First-principles data

When orthorhombic CdSiAsP (I212121) is calculated with r2SCAN+rVV10, the volume is 22.3 Å^3/atom.
When orthorhombic Ba2CaPd3O6 (Fmmm) is calculated with r2SCAN, the volume is 15.8 Å^3/atom. As measured, it has a volume of 15.55 Å³/atom (diffraction).
When tetragonal PtCuAl4 (P4/mmm) is calculated with r2SCAN, the volume is 16.5 Å^3/atom.
We ran r2SCAN+rVV10 on cubic Ba4SiAs4 (P-43n) and found that its volume is 32.9 Å^3/atom. Experimentally, it has a volume of 32.73 Å³/atom (diffraction).
We ran r2SCAN+rVV10 on CaAl2Si2-type BaMg2As2 (P-3m1) and found that its volume is 26.7 Å^3/atom.
When Ca3Ga2O6 (Pmc21) is calculated with r2SCAN, the volume is 12.1 Å^3/atom.
We ran r2SCAN+rVV10 on pyrochlore Lu2Sn2O7 and found that its volume is 12.3 Å^3/atom.
When tetragonal ordered Hf0.5Zr4.5In (P4/mmm) is calculated with r2SCAN+rVV10, the volume is 22.4 Å^3/atom.
When tetragonal KNaO (P4/nmm) is calculated with r2SCAN, the volume is 16.2 Å^3/atom.
When orthorhombic GdCrO3 (Pnma) is calculated with r2SCAN+U, the volume is 11.2 Å^3/atom. Experimentally, it has a volume of 11.13 Å³/atom (diffraction).
When orthorhombic Sr3MnTiO7 (Cmcm) is calculated with r2SCAN+U, the volume is 12.5 Å^3/atom.
We ran r2SCAN on monoclinic Pb4Hf3TiO12 (Pm) and found that its volume is 13.9 Å^3/atom.
We ran PBEsol on orthorhombic Sc4C2As (Cmcm) and found that its volume is 15.7 Å^3/atom.
We ran PBEsol on hexagonal ZrN (P63/mmc) and found that its volume is 11.8 Å^3/atom. In experiments on ZrN (Fm-3m), the volume is 11.99 Å³/atom (diffraction).
When monoclinic Cu2Ge3O8 (C2/m) is calculated with r2SCAN+U, the volume is 10.3 Å^3/atom.
When orthorhombic ScAsS (Pnma) is calculated with r2SCAN, the volume is 18.2 Å^3/atom.
When Ag8Hg3Sn4ReSe16 (P1) is calculated with r2SCAN+rVV10, the volume is 27.0 Å^3/atom.
We ran r2SCAN+rVV10 on monoclinic Na2BaSi2O6 (P21) and found that its volume is 13.8 Å^3/atom. As measured, it has a volume of 14.02 Å³/atom (diffraction).
When Cd3ZnSe4 (P-43m) is calculated with r2SCAN+rVV10, the volume is 26.8 Å^3/atom.
We ran r2SCAN on tetragonal Sc2WO6 (P42/mnm) and found that its volume is 11.7 Å^3/atom.
We ran r2SCAN on tetragonal ZnO (P42/mmc) and found that its volume is 11.8 Å^3/atom. In experiments on ZnO (P63mc), the volume is 11.90 Å³/atom (298 K, diffraction).
When monoclinic ordered Ga0.75Al0.25N (Cm) is calculated with r2SCAN, the volume is 11.1 Å^3/atom.
We ran r2SCAN on orthorhombic Sr2Ni9Zn (Cmmm) and found that its volume is 14.4 Å^3/atom.
When hexagonal Cr2P (P-62m) is calculated with r2SCAN+rVV10, the volume is 13.0 Å^3/atom. Experiment gives Cr2P (Imm2) a volume of 12.10 Å³/atom (diffraction).
When monoclinic Rb2Te5 (C2/m) is calculated with r2SCAN+rVV10, the volume is 39.1 Å^3/atom.
When rhombohedral Fe4RhGa2 (R-3m) is calculated with r2SCAN, the volume is 12.7 Å^3/atom.
We ran HSE06 on pyrite-type MgTe2 (Pa-3) and found that its volume is 29.3 Å^3/atom. Measurements on it find a volume of 28.89 Å³/atom (diffraction).
When rhombohedral CsCeS2 (R-3m) is calculated with r2SCAN, the volume is 32.1 Å^3/atom.
When Cd2SbBr (I-42d) is calculated with HSE06+D3, the volume is 33.2 Å^3/atom.
When tetragonal FeCo4 (I4/m) is calculated with r2SCAN, the volume is 11.0 Å^3/atom.
We ran HSE06 on tetragonal AgCuHgSiSe4 (I-4) and found that its volume is 24.3 Å^3/atom.
We ran r2SCAN on tetragonal MgTi2Si2 (P4/mbm) and found that its volume is 15.8 Å^3/atom.